Compound; Space group; Case; Functional; Result; observed
NbGe; Pnma, orthorhombic; -; r2SCAN, harmonic; "lowest optical phonon at Γ (negative if imaginary) by r2SCAN 91 cm⁻¹; highest phonon at Γ without the LO shift by r2SCAN 271 cm⁻¹; lowest phonon among the waves that double the cell (negative if imaginary) by r2SCAN 57 cm⁻¹; most imaginary phonon (negative, or 0 if there is none) by r2SCAN 0 cm⁻¹; top of the phonon spectrum by r2SCAN 271 cm⁻¹; mean phonon frequency by r2SCAN 159 cm⁻¹"; -
Ba3SnO; Imma, orthorhombic; -; r2SCAN; volume 32.8 Å³/atom; Ba3SnO (Pm-3m): volume 32.34 Å³/atom (diffraction)
LuYPt6; Fm-3m, cubic; (331) surface plane; r2SCAN; surface energy 1.97 J/m2; -
CrRh3O6; R3; temperature: 300; Boltzmann equation in the hybrid HSE06; "mean width of the phonons, as a share of their frequency, at 300 K by the Boltzmann equation in HSE06 0.40 %; share of the lattice thermal conductivity that is tunnelling between modes at 300 K by the Boltzmann equation in HSE06 0.00 %"; -